Computed values

RbH4VO2F4 (C2/c) by r²SCAN+D3(BJ) => calculated largest energy gap near the Fermi level 3.405 eV, calculated HOMO-LUMO gap 1.244 eV
Ta5Nb2Co6 (R-3m, #166), (10-11)-oriented surface, 4.2 Å slab by PBEsol => N(E) within ~0.2 eV of EF 1.298 states/eV per atom, spin polarisation of the electronic states near the Fermi level -3.83 %, highest spin moment of any atom 0.619 μB
AgBiW2O8 (C2/m, #12), neutral Bi self-interstitial, 24-atom supercell, referenced to the pure elements by r2SCAN => formation enthalpy 3.71 eV
LaNiAl4Ge2 (R-3m, #166) by PET-OMat-S (machine-learned potential) => ΔHf -0.49 eV per atom
BaO (P63/mmc, #194), (10-10)-oriented surface, 3.9 Å slab by vdW-DF2 => EA 2.01 eV [experiment: BaO (Fm-3m): electron affinity 0.57 eV]
Ga3Al2As4Sb (Cm), (010) surface, 4.1 Å film by HSE06 => calculated min. direct gap 2.395 eV
SrCa4Mg, thin (110)-oriented layer, slab thickness of about 8 Å, surface indexed in the ordered cell by HSE06 => N(E) within ~0.2 eV of EF 0.861 states/eV per atom
TiMo2Se2Te4 (P3m1, #156), neutral Te-site vacancy (site 1 of 4), 36-atom simulation cell by r²SCAN+rVV10 (remark: doubtful: the moment doesn't fit the electron count, so bands are partly filled on this k-mesh) => net μ_spin per cell 0.696 μB, highest spin moment of any atom 0.077 μB
YbB6 (Pm-3m, #221), (110)-oriented surface, 11.6 Å slab by HSE06 (remark: 4f levels left out) => calculated band gap 0.00 eV [experiment: bulk YbB6 (cubic hexaboride (CsCl-type arrangement), Pm-3m): band gap 0.32 eV (single crystal, 30 K, ARPES with K-dosing and non-parabolic dispersion fits)]
HfPTe (C2/m, #12) by r2SCAN => a 6.741 Å, lattice constant b 13.13 Å, length of lattice vector c 3.658 Å
Hf3B2Bi (P63/mmc, #194), neutral B-site vacancy, 36-atom supercell, referenced to the pure elements by PET-MAD-S 1.6 (machine-learned potential) => formation enthalpy 1.72 eV
IrCoGa2 (P4/mmm, #123) by PBEsol (remark: without LO-TO splitting) => highest optical phonon frequency at Γ 265 cm-1
Sc4RuCu2Ga (R-3m, #166) by PBEsol => ΔHf -0.48 eV per atom
CaNiAgGe (P4/nmm) by optB86b-vdW => N(E) within ~0.2 eV of EF 0.627 states/eV per atom
CuCoCr4S8 (F-43m, #216), neutral S-site vacancy (next to 3 Cr and 1 Cu), 28-atom simulation cell by r2SCAN => N(E) within ~0.4 eV of EF 0.222 states/eV per atom, spin polarisation of the electronic states near the Fermi level 69.14 %, net μ_spin per cell 30 μB, highest spin moment of any atom 3.041 μB
SiSb2Te4 (R-3m) by optPBE-vdW => electron effective mass 0.09 mₑ